{"formula": "ScTlTe2", "sg": "R-3m", "xc": "DFT (r2SCAN)", "theoretical widest band gap in the vicinity of the Fermi level [eV]": 0.305, "theoretical E_gap (HOMO-LUMO) [eV]": 0.305}
{"formula": "Na2SrSnCl6", "sg": "No. 146", "xc": "hybrid DFT (HSE06)", "theoretical widest band gap in the vicinity of the Fermi level [eV]": 4.665, "theoretical E_gap (HOMO-LUMO) [eV]": 4.665}
{"formula": "KCdSbCl6", "sg": "No. 149", "xc": "N12-SX", "theoretical widest band gap in the vicinity of the Fermi level [eV]": 4.423, "theoretical E_gap (HOMO-LUMO) [eV]": 4.423}
{"formula": "CaO", "sg": "No. 194", "case": "P_O center, 1-in-16 replacement", "xc": "r2SCAN50", "remark": "doubtful", "theoretical widest band gap in the vicinity of the Fermi level [eV]": 4.437, "observed": "undoped CaO (Fm-3m): band gap = 7.0 eV"}